{"formula": "luzonite-type In3GaAs4", "sg": "#215", "case": "ε_biax = -1.5% in the (001) plane", "xc": "r2SCAN+D4", "computed smallest direct gap [eV]": 0.267, "experimental value": "unstrained In3GaAs4 (alloy, F-43m): band gap 0.57 eV (13 K, photoluminescence)"}
{"formula": "orthorhombic CuInSnO4", "sg": "#26", "xc": "PBEsol", "volume [Å³ per atom]": 11.9}
{"formula": "cubic MnFeCoSn", "sg": "#216", "case": "uniaxial [110] strain of -0.75%", "xc": "PET-OMat-S (machine-learned potential)", "energy relative to the unstrained cell [meV/atom]": 0.443, "uniaxial stress, positive in tension [GPa]": -1.433}
{"formula": "orthorhombic Sn2GeSiO8", "sg": "#35", "case": "ε_biax = -3.6% in the (010) plane", "xc": "PBEsol", "hole mass (harmonic mean over directions) [m_e]": 1.467, "energy relative to the unstrained cell [meV/atom]": 55.80, "mean in-plane stress, positive in tension [GPa]": -25.44}
{"formula": "alpha-TiNBr", "sg": "Pmmn", "case": "-4.5% uniaxial strain along [001]", "xc": "PBE+D3(BJ)", "energy relative to the unstrained cell [meV/atom]": 4.699, "uniaxial stress, positive in tension [GPa]": -1.903}
{"formula": "monoclinic Si2GeP4", "sg": "#11", "xc": "PBE", "formation energy [eV per atom]": 0.13}
{"formula": "CsAuCuCl3", "sg": "Ama2", "case": "-1.6% uniaxial strain along [100]", "xc": "PBE", "volume [Å³ per atom]": 31.7}
{"formula": "cubic SRO", "xc": "PBE", "formation energy [eV per atom]": -1.75}
{"formula": "orthorhombic PdAuBi8", "sg": "#21", "xc": "PET-OMat-S (machine-learned potential)", "lowest optical phonon at the zone centre (negative if imaginary) [cm⁻¹]": 23.00}
{"formula": "tetragonal NbRuCo3Cu3", "sg": "#115", "xc": "SevenNet-l3i5 (machine-learned potential)", "lowest optical phonon at the zone centre (negative if imaginary) [cm⁻¹]": 61.08}
{"formula": "alpha-quartz SiO2", "sg": "P3221", "xc": "PBE", "static dielectric constant": 4.6, "experimental value": "static permittivity 4.3 (quartz, single crystal, low frequency)"}
{"formula": "rhombohedral PbCdSeTe", "sg": "#160", "case": "+3% strain along [11-20], no Poisson relaxation", "xc": "r2SCAN", "computed band gap [eV]": 0.32}
{"formula": "LuOs3B2", "sg": "P6/mmm", "case": "-1.6% biaxial strain in the (10-10) plane", "xc": "PBEsol", "volume [Å³ per atom]": 12.7, "experimental value": "unstrained LuOs3B2 (P6/mmm): volume 13.16 Å³/atom (diffraction)"}
{"formula": "rhombohedral Mg2PCl", "sg": "#160", "xc": "MACE-MPA-0 (machine-learned potential)", "elastic constant C44 [GPa]": 6.52, "Poisson's ratio (Hill average)": 0.372, "longitudinal speed of sound in a polycrystal [km/s]": 4.737, "transverse speed of sound in a polycrystal [km/s]": 2.138, "elastic Debye temperature [K]": 244.2}
{"formula": "RuCoPdSi6", "sg": "P3m1", "xc": "optB86b-vdW", "density of states within about 0.2 eV of the Fermi level [states/eV per atom]": 0.333}
{"formula": "tetragonal Co9PtNi2", "sg": "#123", "case": "ε_biax = +4.5% in the (001) plane", "xc": "LDA", "computed band gap [eV]": 0.00}